Ru5Os3PdPt (space group R3m) by r2SCAN meta-GGA => formation energy 0.00 eV/atom
hexagonal B8 Hf5 In2 (space group P-6m2, #187) by DFT (PBEsol) => shear modulus 93 GPa, Young's modulus 239 GPa
tetragonal As2 Co2 Cs1 Ni4 Si4 Th2 (space group I4/mmm, #139) by r2SCAN meta-GGA => volume 18.2 Å³/atom
Ca2TiGeO6 (space group P21/c) by HSE06 hybrid DFT => calculated least direct gap 4.87 eV, calculated band gap with spin-orbit coupling 4.83 eV
cubic Cu6 Ge1 Mo1 S8 (space group F-43m, #216) by DD-r²SCANH with spin-orbit coupling => calculated band gap 0.38 eV
monoclinic Ba4 Cs3 K3 O12 Ta2 (space group C2/m, #12), wavelength: 589 by HSE06 with independent particles => absorption coefficient at 589 nm on HSE06's bands 0 per μm, electronic permittivity by independent particles on HSE06's bands 3.48, Abbe number on HSE06's bands 36.4
rhombohedral Pt1 Se2 Tl6 (space group R-3, #148) by r²SCAN+rVV10 => volume 29.1 Å³/atom
FeGa (space group Pmna) by r2SCAN meta-GGA => volume 13.0 Å³/atom; vs measured: FeGa (R-3m): volume = 13.33 Å³/atom (diffraction)
trigonal C13 O4 Zr15 (space group P-3m1, #164) by r2SCAN meta-GGA => bulk modulus 124 GPa
monoclinic Ir1 P2 Ru1 (space group P21/m, #11) by r2SCAN meta-GGA => formation energy -0.59 eV/atom
monoclinic Ag1 Al2 F8 Na1 (space group P21/m, #11) by HSE06 hybrid DFT => calculated least direct gap 5.24 eV, calculated band gap with spin-orbit coupling 5.17 eV, density 3.77 g/cm³, energy above competing phases 2 meV/atom
triclinic H1 Hf20 K1 Te8 (space group P1, #1) by r²SCAN+rVV10 => formation energy -0.51 eV/atom
monoclinic Ca1 Ga4 (space group C2/m, #12), (100) surface by r2SCAN meta-GGA => work function 3.93 eV
trigonal Cu2 Hg1 I2 Te1 (space group P31, #144) by r²SCAN+rVV10 => volume 29.6 Å³/atom
ErNiAl4Ge2 (space group R-3m) by DFT-LDA => density 5.69 g/cm³, energy above competing phases -35 meV/atom, states at Fermi level 0.19 per eV per atom
monoclinic Cs1 Hf5 S24 Sc9 (space group P2/m, #10) by r²SCAN+rVV10 => calculated band gap 1.60 eV